Calculated properties

At the HSE level, CdZn4Se5 (R3m) (-2.25% biaxial strain in the (0001) plane) shows a calculated energy band gap of 1.84 eV. Measurements on Cd0.2Zn0.8Se (alloy, zincblende, F-43m) find a band gap of 2.37 eV (film, 300 K, spectroscopic ellipsometry).
According to LDA, Hf2ZrPt3Ni3Zn3 (Imm2) has a calculated energy band gap of 0.00 eV.
At the GGA-PBEsol level, PbBi$_{2}$S$_{4}$ (R$\bar{3}$m) shows a calculated energy band gap of 0.74 eV.
According to HSE12s, LaAuGa$_{6}$ (P4/mmm) (at a pressure of 15 GPa) has a calculated energy band gap of 0.00 eV.
According to HSE03+SOC, CoNiSn$_{2}$ (P$\bar{3}$m1) has a calculated energy band gap of 0.00 eV.
According to QSGW, zinc-blende MgSe (F-43m) has a calculated energy band gap of 4.99 eV. In experiments on it, the band gap is 4.05 eV (zinc blende, 300 K).
At the r²SCAN level, Cd$_{2}$Al$_{2}$S$_{2}$Se$_{3}$ (P$\bar{3}$m1) (lattice parameters set to Mg$_{2}$Al$_{2}$S$_{2}$Se$_{3}$ values) shows a calculated energy band gap of 1.03 eV.
At the N12 level, YAlGe (P2$_{1}$/m) shows a calculated energy band gap of 0.00 eV.